First-principles data

Experiment gives PbHfO3 (orthorhombic perovskite, Pbam) a bulk modulus of 142 GPa.
Q: What does DFT-PBEsol give for cubic PbHfO3 (Pm-3m)?
A: The K0 is 186 GPa.

Measurements on ZnSe (F-43m) find a bulk modulus of 62.4 GPa.
Q: What does vdW-DF-cx give for zinc-blende ZnSe?
A: The K0 is 68 GPa.

Task: estimate the DFT-PBEsol result for ZnAgLuP₂ (P3m1).
Answer: K0 98 GPa

Task: estimate the PET-OMat-S (machine-learned potential) result for ZnMn (Pm3̄m) (remark: not the ground state).
Answer: K0 86 GPa

Q: What does DFT-PBEsol give for wurtzite MgTe?
A: The K0 is 36 GPa.

Q: What does DFT-PBE give for Sc₂YN₃ (P3̄m1)?
A: The K0 is 181 GPa.

Task: estimate the DFT-r2SCAN result for ZrHf (P6̄m2).
Answer: K0 103 GPa

Task: estimate the PET-OMAD-S (machine-learned potential) result for GaScO₃ (R3c).
Answer: K0 185 GPa

Q: What does MACE-MPA-0 (machine-learned potential) give for SnNbBa₂O₆ (P4/mmm)?
A: The K0 is 108 GPa.

In the lab, BaF2 (Fm-3m) shows a bulk modulus of 56.4 GPa (300 K).
Q: What does MACE-MPA-0 (machine-learned potential) give for fluorite-type BaF₂?
A: The K0 is 56 GPa.

Task: estimate the PET-OMat-S (machine-learned potential) result for InB₃N₄ (P4̄3m).
Answer: K0 254 GPa

Task: estimate the PET-OMat-S (machine-learned potential) result for PbGe2C3 (P3m1).
Answer: K0 131 GPa

Q: What does MACE-MPA-0 (machine-learned potential) give for Zn5SeTe4 (R3m)?
A: The K0 is 47 GPa.

Q: What does DFT-PBEsol give for SnSi7 (I-42m)?
A: The K0 is 85 GPa.

Q: What does MACE-MPA-0+D3(BJ) (machine-learned potential) give for Ga₃GdO₆ (Cm)?
A: The K0 is 128 GPa.

Q: What does DFT-PBE give for rock-salt YN (Fm3̄m)?
A: The K0 is 160 GPa.

Q: What does DFT-PBEsol give for MoHfN₂ (P6̄m2)?
A: The K0 is 262 GPa.

Task: estimate the MACE-MPA-0 (machine-learned potential) result for Hf₂LaNaO₆ (P4/mmm).
Answer: K0 173 GPa

Q: What does DFT-PBEsol give for BiLiO₃ (R3̄c)?
A: The K0 is 116 GPa.

Q: What does PET-OMat-S+D3(BJ) (machine-learned potential) give for As2SeTe2 (R3m)?
A: The K0 is 41 GPa.

Task: estimate the PET-OMat-S (machine-learned potential) result for HfSiC₂ (Pm).
Answer: K0 149 GPa

Q: What does MACE-MPA-0+D3(BJ) (machine-learned potential) give for Bi₄Se₃Te₃ (Pm)?
A: The K0 is 30 GPa.

Q: What does WC give for ScS (Fm3̄m) (in the unit cell of LaS)?
A: The K0 is 8 GPa.

Task: estimate the MACE-MPA-0 (machine-learned potential) result for Ti₃W₄ZrSi₈ (Pm) (remark: doubtful: it relaxed to a cell whose proportions differ from the given one's by over 8%).
Answer: K0 171 GPa

Q: What does PET-OMat-S+D3(BJ) (machine-learned potential) give for AlTaCl8 (P2)?
A: The K0 is 7 GPa.

When AgLa (Pm-3m) is measured, the bulk modulus is 48.9 GPa (270 K, from measured elastic constants).
Task: estimate the DFT-r2SCAN result for AgLa (Pm3̄m).
Answer: K0 55 GPa

Q: What does DFT-PBEsol give for LiAlCo4Se8 (F-43m)?
A: The K0 is 84 GPa.

Task: estimate the DFT-PBEsol result for Sn2CdZnO4 (P4/mmm).
Answer: K0 125 GPa

Task: estimate the PW91 result for CuAu-type BiNa.
Answer: K0 30 GPa

Task: estimate the PET-OMat-S (machine-learned potential) result for Ru₂Co₃Si₁₀ (I4/mmm).
Answer: K0 157 GPa

Task: estimate the PET-MAD-S 1.6+D3(BJ) (machine-learned potential) result for marcasite-type FeP2 (Pnnm).
Answer: K0 175 GPa

Task: estimate the DFT-PBE result for cubic perovskite ZrBaO₃.
Answer: K0 150 GPa